First-principles data

1. intermetallic Ir2Ni5Ga (space group Fmmm), (110) surface, 8.3 Å slab: HSE06 work function 5.06 eV
2. titanium chromium nitride (Ti4CrN5) (space group I4/mmm), (110) surface, 8.4 Å slab: HSE06 (remark: not the ground state; doubtful: it includes the strain energy of another functional's geometry) surface energy σ 1.24 J m⁻²
3. intermetallic NbAu2 (space group P6/mmm), (11-20) surface, 4.6 Å slab: HISS calculated bandgap 0.00 eV
4. VNa3O3S (space group R3c), Si_V center, substitution level 1/4: PBEsol net spin magnetisation per cell 1 μB, highest spin moment of any atom 0.226 μB
5. Zr2Hf3CN4 (space group I4mm): PET-OMat-S (machine-learned potential) E_f -1.66 eV/atom
6. IrCs4S2O2 (space group P-1): SevenNet-0 (machine-learned potential) modulus of rigidity (Hill average) 7.75 GPa, polycrystalline Young's modulus (Hill) 20.43 GPa, largest normal-mode wavenumber at the simulation cell's Brillouin-zone center 742.5 cm⁻¹, Hill-averaged Poisson ratio 0.318, longitudinal sound speed in the polycrystalline material 2.460 km/s, aggregate shear-wave velocity VS 1.271 km/s
7. LiH2N (space group C2/c), sheet, 1 layer: rVV10 cleaving energy 0.23 J m⁻²
8. thallium bromide (space group Cmcm): LDA (remark: doubtful: it includes the strain energy of another functional's geometry) E_f -0.94 eV/atom [lab value: TlBr (Pm-3m): formation enthalpy = -41.29 kcal/mol, or -0.8953 eV/atom]
9. Ag3NO3Se (space group R3c), Ge substituting for Se, 1 in 4: r2SCAN+rVV10 net spin magnetisation per cell 2 μB, highest spin moment of any atom 0.496 μB
10. Al5GaPAs5 (space group R3), neutral V_As center (site 2 of 3), 24 atoms per supercell: HSE06 calculated widest band gap in the vicinity of the Fermi level 0.743 eV, calculated electronic gap between occupied and empty levels 0.000 eV
11. thallium fluoride, (010) film, ≈9 Å thick, Tl → Cs substitution at the outermost Tl sites: rMGGAC ionisation energy 4.03 eV
12. wurtzite indium nitride: M05-2X calculated widest band gap in the vicinity of the Fermi level 3.820 eV, calculated electronic gap between occupied and empty levels 3.820 eV [lab value: band gap = 0.7 eV (wurtzite, 298 K, approximate)]
13. Pd6Al5 (space group Immm), (001) surface, 12.9 Å film: HSE06 work function 4.83 eV
14. NaSO2 (space group P2/c): HSE06 calculated bandgap 3.53 eV
15. 2H beta-gallium selenide, Ni_Se center, substitution level 1/16: HLE16 calculated widest band gap in the vicinity of the Fermi level 0.925 eV, calculated electronic gap between occupied and empty levels 0.925 eV [lab value: undoped GaSe (P63/mmc): band gap = 2.0 eV]
16. zinc silver titanium oxide (Zn13AgTi14O42) (space group R3): LDA highest spin moment of any atom 0.383 μB
17. yttrium cadmium germanide (Y2CdGe2) (space group P4/mbm), Sn_Ge center, substitution level 1/12: r2SCAN substitution energy E_sub 0.57 eV
18. Ga2AuZnMgSr (space group C2/m): r2SCAN volume per atom 21.0 Å³/atom
19. intermetallic IrAl3 (space group P63/mmc): PBEsol+SOC density of states N(E) averaged over approximately EF ± 0.4 eV 0.238 states/eV per atom
20. SrNiO3 (space group P63mc), (10-10) surface, 13.9 Å film: r2SCAN+rVV10 calculated minimum direct band gap 1.820 eV
21. Mn2ZnGa (space group Fm-3m): r2SCAN volume per atom 14.2 Å³/atom
22. tungsten boride (W2B3) (space group Imm2), (100) surface, 9.1 Å slab: r2SCAN calculated bandgap 0.00 eV
23. intermetallic YNiCu (space group Pmma): HSE06 density of states N(E) averaged over approximately EF ± 0.2 eV 0.443 states/eV per atom
24. BaCaS2 (space group P63/mmc), (11-20) surface, 4.2 Å film: HSE06 calculated bandgap 3.17 eV
25. ordered Sn0.4Ge0.6Se0.2Te0.8 (space group R3m): HISS calculated bandgap 0.65 eV
26. ZrVCN (space group R-3m), (11-20) surface, 7.7 Å slab: HSE06 density of states N(E) averaged over approximately EF ± 0.2 eV 0.272 states/eV per atom
27. nickel vanadium fluoride (NiV2F12) (space group P-1): r2SCAN (remark: doubtful: it includes the strain energy of another functional's geometry) E_f -2.81 eV/atom
28. intermetallic Rh3Ru4Ti (space group Pmm2): r2SCAN density of states N(E) averaged over approximately EF ± 0.4 eV 0.873 states/eV per atom
29. Ba4GeTeBr2 (space group P2/m): LDA (remark: doubtful: it includes the strain energy of another functional's geometry) E_f -1.58 eV/atom
30. intermetallic Pd4NiCuSn2 (space group Pmmm), neutral Pd_Sn center, vs. pure elements, 32 atoms/cell: LDA (remark: doubtful: it includes the strain energy of another functional's geometry) E_form 1.27 eV
31. Ca5ZnPb3 (space group P63/mcm): vdW-DF3-opt1 calculated bandgap 0.00 eV
32. iron cobalt arsenide (FeCoAs) (space group P31m): r2SCAN density of states N(E) averaged over approximately EF ± 0.4 eV 0.669 states/eV per atom, spin polarization around the Fermi energy -33.96 %, highest spin moment of any atom 2.823 μB